Simulation summary

* ordered Zn$_{0.25}$Cd$_{0.75}$Se (I$\bar{4}$2m, no. 121), 2D sheet, thickness of 5 layers: PBE+D3(BJ) directionally averaged hole effective mass (harmonic mean) 0.276 m0
* TiVSi$_{4}$ (P2/c, no. 13): PET-OMat-S (machine-learned potential) enthalpy of formation -0.52 eV/atom
* YB$_{2}$C$_{2}$ (P4/mbm, no. 127): DFT (PBEsol) average DOS within approximately ±0.4 eV of the Fermi level 0.168 states/eV per atom
* LiSi$_{2}$N$_{3}$ (Cmc2$_{1}$, no. 36), (110) facet, t$_{film}$ = 9.1 Å: DFT-LDA surface energy 1.99 J/m²
* fcc gold, (001) facet, t$_{film}$ = 16.3 Å: LDA (VWN) average DOS within approximately ±0.2 eV of the Fermi level 0.269 states/eV per atom
* In4AsSb2P (Pm), neutral As-on-Sb antisite (site 2 of 2), 32-atom cell: PBEsol+D3(BJ) calculated gap between the highest occupied and lowest unoccupied levels 0.000 eV
* Ge4SnSiN8 (P1): PBEsol+D3 (remark: doubtful) directionally averaged hole effective mass (harmonic mean) 1.384 m0
* 2H-WTe2 (P63/mmc), neutral Te vacancy, under +2.4% of biaxial strain in the (0001) plane, 24-atom cell: rev-vdW-DF2 calculated maximum gap around the Fermi energy 0.267 eV, calculated gap between the highest occupied and lowest unoccupied levels 0.267 eV [observed: WTe2 (1T' monolayer, Pmn21): band gap 0.06 eV (monolayer, film, ARPES)]
* krutaite (copper diselenide), (001) facet, t$_{film}$ = 6.0 Å: PET-OMat-S (machine-learned potential) surface energy 0.11 J/m²
* Al$_{3}$As$_{2}$Sb (P3m1, no. 156), Si on the Sb site (Si$_\text{Sb}$), site fraction 1/4: DFT (PBEsol) energy of substitution 0.72 eV
* D023 HfAl3 (I4/mmm), (100) surface, 6.0 Å film: DFT (PBE) nearest-neighbor distance averaged over all atoms 2.840 Å, z$_{max}$ − z$_{min}$ of the slab's atomic positions 4.248 Å, minimum nearest-neighbour distance 2.805 Å
* GaBAs$_{2}$ (R3m, no. 160), Al on the Ga site (Al$_\text{Ga}$), site fraction 1/7: DFT (PBE) energy of substitution -0.22 eV